First-principles data

We ran SevenNet-l3i5 (machine-learned potential) on CaMn2P2 in P-3m1, no. 164 and found that its volume is 16.9 A^3/atom.
When Ag2NiSn in P4/nmm, no. 129 is calculated with PET-OMAD-S (machine-learned potential), the volume is 16.1 A^3/atom.
We ran PBE+D3(BJ) on NbMo3S8 in Pmm2 and found that its volume is 17.5 A^3/atom.
When Co2ZrSi2 in I4/mmm, no. 139 (-1% equibiaxial strain in (110)) is calculated with DFT (PBE), the volume is 13.4 A^3/atom.
We ran DFT-LDA on hcp Ta in P63/mmc and found that its volume is 17.6 A^3/atom. When Ta (P-421m) is measured, the volume is 18.34 Å³/atom (diffraction).
When IrCo3 in Pmm2, no. 25 is calculated with BLYP, the volume is 12.5 A^3/atom.
We ran SevenNet-0+D3(BJ) (machine-learned potential) on LaLuAl2O6 in I-42m, no. 121 and found that its volume is 10.3 A^3/atom.
When K2TaNbS6 in Pmm2 is calculated with SevenNet-0 (machine-learned potential) (remark: doubtful: it relaxed to a cell whose proportions differ from the given one's by over 8%), the volume is 26.9 A^3/atom.
When alpha-Si3N4 in P31c (-3% biaxial strain in the (0001) plane) is calculated with DFT (PBEsol), the volume is 10.2 A^3/atom. Measurements on unstrained Si3N4 (P31c) find a volume of 10.49 Å³/atom (diffraction).
We ran DFT (PBEsol) on SrCu2As2 in P-3m1, no. 164 (+1.2% equibiaxial strain in (0001)) and found that its volume is 20.3 A^3/atom.
When Si4CGe3 in Amm2 (-1% uniaxial strain along [010]) is calculated with MACE-MPA-0 (machine-learned potential), the volume is 18.5 A^3/atom.
When In5NAs4 in Cm, no. 8 is calculated with SevenNet-l3i5 (machine-learned potential), the volume is 26.1 A^3/atom.
When CdCrTe2 in R3m, no. 160 is calculated with PET-OMat-S (machine-learned potential), the volume is 33.2 A^3/atom.
When CoAg2Cu5 in P3m1 (-2.25% uniaxial strain along [1-100]) is calculated with EAM (force field), the volume is 13.4 A^3/atom.
We ran DFT (PBE) on InAlPSb in Pmm2, no. 25 and found that its volume is 27.8 A^3/atom.
When HfZrN2 in C2/m is calculated with PET-OMat-S (machine-learned potential), the volume is 11.9 A^3/atom.
When PdNiSi2 in Pmc21 is calculated with PET-OMat-S (machine-learned potential), the volume is 13.5 A^3/atom.
We ran r2SCAN meta-GGA on wurtzite GaN in P6_3mc, no. 186 and found that its volume is 11.7 A^3/atom. In experiments on it, the volume is 11.52 Å³/atom (diffraction).
When LiF in Fm-3m, no. 225 (ε_[001] = +0.8%, uniaxial) is calculated with DFT (PBEsol), the volume is 8.0 A^3/atom. Experiment gives unstrained LiF (Fm-3m) a volume of 8.17 Å³/atom (diffraction).
When ScTaNi2Ga2 in Pmc21 is calculated with DFT (PBEsol), the volume is 14.5 A^3/atom.
We ran DFT-LDA on CuSe in F-43m, no. 216 and found that its volume is 19.5 A^3/atom. In experiments on CuSe (P63/mmc), the volume is 19.31 Å³/atom (diffraction).
We ran rigid-ion Morse (force field) on ZrGeO4 in Pmn21 (+3% biaxial strain in the (100) plane) and found that its volume is 11.5 A^3/atom. In experiments on unstrained ZrGeO4 (I41/a), the volume is 10.41 Å³/atom (diffraction).
When TiBiFe2O6 in R3, no. 146 (+4.5% equibiaxial strain in (0001)) is calculated with DFT (PBEsol), the volume is 11.6 A^3/atom.
When Mo3ReS8 in P-6m2, no. 187 (at a pressure of 0.5 GPa) is calculated with PBE+D3(BJ), the volume is 17.0 A^3/atom.
We ran GFN1-xTB (tight binding) on WMo3S5Se3 in Cm, no. 8 (remark: doubtful: it relaxed to a cell whose proportions differ from the given one's by over 8%) and found that its volume is 18.2 A^3/atom.
When WGeSi in I4mm, no. 107 (ε_[110] = -2.4%, uniaxial) is calculated with PET-OMat-S (machine-learned potential), the volume is 14.3 A^3/atom.
When cubic perovskite CsPbBr3 is calculated with DFT (PBEsol), the volume is 40.6 A^3/atom. Measurements on it find a volume of 40.45 Å³/atom (diffraction).
We ran rigid-ion Morse (force field) on Co2SiO4 in Fd-3m (-1.5% biaxial strain in the (001) plane) and found that its volume is 9.5 A^3/atom. Experiment gives unstrained Co2SiO4 (Pnma) a volume of 10.56 Å³/atom (diffraction).
We ran DFT (PBEsol) on In2GaAlO6 in P-6m2 (-1.5% biaxial strain in the (0001) plane) and found that its volume is 11.0 A^3/atom.
When Cu4PtNi2Al in R-3m, no. 166 (at a pressure of 6 GPa) is calculated with EAM (force field), the volume is 11.8 A^3/atom.
When Sc5PtSb3 in P63/mcm (+1.5% biaxial strain in the (0001) plane) is calculated with DFT (PBE), the volume is 22.3 A^3/atom.
When SiO2 in P6222 (at 4 GPa) is calculated with DFT (PBE), the volume is 13.8 A^3/atom. Experimentally, SiO2 (P6222) at ambient pressure has a volume of 13.23 Å³/atom (diffraction).